First-principles data

## LiB11C3 [Ima2]
r2SCAN results
mean atomic volume: 7.0 A^3/atom

## Rb5Na2Ag8V5O20 [I-4]
r2SCAN+rVV10 results
mean atomic volume: 15.4 A^3/atom

## GdCuO2 [R-3m]
HSE06 results
mean atomic volume: 16.1 A^3/atom

## Ge3AsTe4 [R-3m]
r2SCAN+D4 results
mean atomic volume: 28.3 A^3/atom

## SrAl3Si [P4/nmm]
PBEsol results
mean atomic volume: 20.8 A^3/atom

## CuZn6Be6SnS14 [R3]
r2SCANh results
mean atomic volume: 17.7 A^3/atom

## Y12RuTa3O28 [P2]
r2SCAN results
mean atomic volume: 13.2 A^3/atom

## Y4PtTe5 [C2/m]
r2SCAN+rVV10 results
mean atomic volume: 32.9 A^3/atom

## NaLa4Pd15H [R3m], without spin polarization
r2SCAN results
mean atomic volume: 17.3 A^3/atom

## Li3Mg2NbO6 [Fddd]
HSE06 results
mean atomic volume: 9.2 A^3/atom

## beta-UO2(SO4) [P21/c]
r2SCAN results
mean atomic volume: 16.1 A^3/atom
expt.: volume = 15.08 Å³/atom (diffraction)

## Cd4TeSeS2 [I-42m]
r2SCAN+rVV10 results
mean atomic volume: 28.1 A^3/atom

## Al4Si12C15 [I-43m]
HSE06 results
mean atomic volume: 11.2 A^3/atom

## Ta2WS6 [Cm]
r2SCAN results
mean atomic volume: 19.9 A^3/atom

## MgSiO3 [P-1]
r2SCAN results
mean atomic volume: 10.4 A^3/atom
expt.: MgSiO3 (Pbca): volume = 10.39 Å³/atom (diffraction)

## K3IrO5 [P1]
r2SCAN results
mean atomic volume: 17.6 A^3/atom